Computed values

YGa2 (space group P6/mmm) by revTPSS -> mean atomic volume 20.3 Å3/atom; vs experimental value: volume 21.05 Å³/atom (diffraction)
MgCdZn4O6 (space group P3m1), +1.5% uniaxial strain along [1-100], other dimensions held by LDA (remark: doubtful: the gap is so narrow that the bands may be inverted) -> hole effective mass (harmonic mean over directions) 0.483 mₑ
ordered MoS1.5Se0.5, two-dimensional crystal, -1.5% uniaxial strain along a shortest lattice vector by r²SCAN (remark: doubtful) -> hole effective mass (harmonic mean over directions) 0.574 mₑ
Sn3Si4Ge7 (space group R3m), +1.5% biaxial strain in the (0001) plane by HSE -> calculated bandgap 0.00 eV
Mn2Fe2CoNi3 (space group P4mm), +3% biaxial strain in the (001) plane by GGA-PBEsol -> calculated bandgap 0.00 eV
LiGaS2 (space group P3m1) by PBE0 -> calculated bandgap 2.37 eV; vs experimental value: LiGaS2 (Pna21): band gap 3.93 eV (300 K, optical absorption)
AuTl3 (space group Pm-3n) by PET-OMat-S (machine-learned potential) -> mean atomic volume 28.3 Å3/atom
ordered ZrS1.5Se0.5 (space group P3m1) by GFN1-xTB (tight binding) (remark: doubtful: it relaxed to a cell whose proportions differ from the given one's by over 8%) -> calculated bandgap 0.05 eV
TeO2 (space group P42/mnm) by MACE-MPA-0 (machine-learned potential) -> softest optical mode frequency at q = 0 (negative if unstable) -305.7 cm⁻¹
Ge2Ga2Te5 (space group P-3m1), +2.4% biaxial strain in the (0001) plane by LDA (remark: doubtful: the k-mesh, or the interpolation on it, may be too coarse) -> density of states within about 0.2 eV of the Fermi energy 0.341 states/eV per atom
TiTaCu6 (space group Pmm2), +3.6% shear strain between [100] and [001] by EAM (force field) (remark: doubtful: it relaxed to a cell whose proportions differ from the given one's by over 8%) -> E_strained − E_unstrained 1.514 meV per atom, τ 1.040 GPa
wurtzite cadmium telluride (space group P6_3mc), started as wurtzite by r²SCAN -> mean atomic volume 35.3 Å3/atom; vs experimental value: CdTe (F-43m): volume 34.01 Å³/atom (diffraction)